Task: estimate the DFT-HSE06 result for Ag3Al2InSe6 (I212121, orthorhombic).
Answer: volume 25.9 Å³/atom

Task: estimate the BEEF-vdW result for C2Ga13 (R-3m, rhombohedral).
Answer: volume 20.7 Å³/atom

Task: estimate the SevenNet-0 (machine-learned potential) result for Pd2Si (P-62m) (+0.75% uniaxial strain along [11-20]).
Answer: volume 14.6 Å³/atom
Experiment gives unstrained Pd2Si (P-62m) a volume of 13.94 Å³/atom (diffraction).

Task: estimate the PET-OMat-S (machine-learned potential) result for GaMgNi (I4mm, tetragonal).
Answer: volume 14.8 Å³/atom

Task: estimate the PET-OMat-S (machine-learned potential) result for C2Hf3N2Ru (R-3m, rhombohedral).
Answer: volume 11.4 Å³/atom

Task: estimate the DFT-r2SCAN result for KNaO4Zn3 (Cm, monoclinic) ((001) plane strained biaxially by +0.75%).
Answer: volume 13.5 Å³/atom

Task: estimate the HSEsol result for AlV3 (P63/mmc, hexagonal).
Answer: volume 13.4 Å³/atom

Task: estimate the rev-vdW-DF2 result for MnRhSe4 (C2/m, monoclinic).
Answer: volume 19.6 Å³/atom

Q: What does PET-OMat-S (machine-learned potential) give for CuHf4Mn (P4/mmm, tetragonal) (-1% axial strain in the [100] direction)?
A: The volume is 18.2 Å³/atom.

Task: estimate the DFT-PBEsol result for AsMnMo (P4/nmm, tetragonal).
Answer: volume 15.3 Å³/atom

Q: What does DFT (LDA) give for AlFe3 (Fm-3m, cubic) ((111) plane strained biaxially by -2%) (remark: doubtful)?
A: The volume is 10.3 Å³/atom.

Q: What does DFT-r2SCAN give for Al4BiP3 (I-42m, tetragonal)?
A: The volume is 22.8 Å³/atom.